crystal; symmetry; case; theory; remark; result; experimental value
orthorhombic La2MgO5Pb; Immm; -; PBEsol; -; energy of formation -2.69 eV per atom; -
rhombohedral BaSiZn2; R3m; -; PET-OMat-S (machine-learned potential); -; "elastic constant C44 28.33 GPa; Poisson's ratio (Hill average) 0.268; longitudinal speed of sound in a polycrystal 3.754 km/s; transverse speed of sound in a polycrystal 2.113 km/s; elastic Debye temperature 240.4 K"; -
orthorhombic lithium trisilicate (Li2Si3O7); Pbcm; under uniaxial strain of -1.6% in the [100] direction; PBEsol; -; mean electron mass 0.54 electron masses; -
cubic HfIrLiSi; F-43m; -; TPSS; -; hole mass (harmonic mean over directions) 0.673 m_e; -
trigonal CrNaSe2; P-3m1; external pressure of 1.5 GPa; HSE06; -; calculated band gap 1.46 eV; -
orthorhombic Mo3Ta; Immm; under uniaxial strain of -1% in the [001] direction; optB88-vdW; -; "density of states within about 0.2 eV of the Fermi level 0.489 states/eV per atom; mean Fermi velocity 7.507 10⁵ m/s"; -
tetragonal Co3Si5W; I-4m2; -; GFN1-xTB (tight binding); without LO-TO splitting; top optical phonon 397 cm⁻¹; -
rhombohedral carbon oxysulfide (COS); R3m; -; LDA; -; volume 17.8 Å³ per atom; -
InPbTe2; P4/mmm; -; HSE06; -; calculated band gap 0.00 eV; -
tetragonal Co2La3N6; I4/mmm; -; PBEsol+SOC; -; net moment 0.20 μB per atom; -
tetragonal ordered Mg0.25Cd0.75Te; I-42m; -0.75% biaxial strain parallel to (110); r²SCAN; -; "hole mass (harmonic mean over directions) 0.294 m_e; energy relative to the unstrained cell 0.912 meV/atom; mean in-plane stress, positive in tension -0.478 GPa"; -
monoclinic NbNi2PdSi4; Pm; -; SevenNet-l3i5 (machine-learned potential); -; "shear modulus (Hill average) 53.01 GPa; Young's modulus (Hill average) 142.6 GPa; Poisson's ratio (Hill average) 0.345; longitudinal speed of sound in a polycrystal 5.858 km/s; transverse speed of sound in a polycrystal 2.847 km/s; elastic Debye temperature 398.8 K"; -
trigonal Ge2Pt2Zn; P-3m1; -; PBEsol; -; lowest optical phonon at the zone centre (negative if imaginary) 43.62 cm⁻¹; -
tetragonal CrCu5; P4/mmm; -; PBEsol; "not the ground state; doubtful"; "density 9.059 g/cm³; mean distance to the nearest neighbour 2.460 Å; lattice constant a 2.460 Å; lattice constant c 11.20 Å; mean distance from the Cu site to its 12 nearest neighbours 2.517 Å"; -
rhombohedral CsF3Ge; R3c; -; LDA; doubtful; mean electron mass 0.80 electron masses; -
C9H6CrO3; P21/m; at 3 GPa; r²SCAN+D3(BJ); -; volume 9.3 Å³ per atom; C9H6CrO3 (P21/m) at ambient pressure: volume 11.10 Å³/atom (100 K, diffraction)